Simulation summary

Calculations on Al4P3N (#221) with PET-OMat-S (machine-learned potential) yield a volume of 14.5 Å³/atom.
Calculations on Ta2V2WCr (#99) with HSE12 yield a volume of 14.9 Å³/atom.
Calculations on LiScAgAl (#216) with MACE-MPA-0 (machine-learned potential) yield a volume of 17.2 Å³/atom.
Measurements on unstrained SrZnO2 (Pnma) find a volume of 13.90 Å³/atom (diffraction). With SevenNet-0 (machine-learned potential), we obtain for SrZnO2 (R-3m) (+1.2% biaxial strain in the (0001) plane) a volume of 20.1 Å³/atom.
Calculations on CdHgTe2 (#31) with r2SCAN+D3(BJ) yield a volume of 34.8 Å³/atom.
With DFT-r2SCAN, we obtain for ScMnFeCo3 (R3m) a volume of 13.2 Å³/atom.
Calculations on Ta2HfC2Si (#107) with DFT-PBEsol yield a volume of 14.2 Å³/atom.
When unstrained Ni2SiO4 (Fd-3m) is measured, the volume is 9.30 Å³/atom (293 K, diffraction). With DFT-HSE06, we obtain for Ni2SiO4 (Fd-3m) (-1.5% biaxial strain in the (111) plane) a volume of 9.1 Å³/atom.
Calculations on CaS3 (Aea2) (-0.75% biaxial strain in the (001) plane) with DFT-PBEsol yield a volume of 21.1 Å³/atom.
With PET-MAD-S 1.6 (machine-learned potential), we obtain for Na3ZnF6 (#12) a volume of 12.5 Å³/atom.
Calculations on AgCu2 (#139) with CHGNet 0.3.0 (machine-learned potential) (remark: doubtful: it relaxed to a cell whose proportions differ from the given one's by over 8%) yield a volume of 13.9 Å³/atom.
Calculations on Cs3RbC4N4 (Fmm2) with MACE-MPA-0 (machine-learned potential) yield a volume of 29.8 Å³/atom.
Calculations on Hg5ZnS2Te4 (#156) with Stillinger-Weber (force field) yield a volume of 29.6 Å³/atom.
Calculations on MgScNO (#123) (-2.4% uniaxial strain along [001]) with WC yield a volume of 10.5 Å³/atom.
Calculations on GdOF (R-3m) with SevenNet-0 (machine-learned potential) yield a volume of 14.2 Å³/atom.
In experiments on Mg3BN3 (P63/mmc) at ambient pressure, the volume is 12.46 Å³/atom (diffraction). Calculations on Mg3BN3 (P4/mmm) (at 16 GPa) with DFT-r2SCAN yield a volume of 9.6 Å³/atom.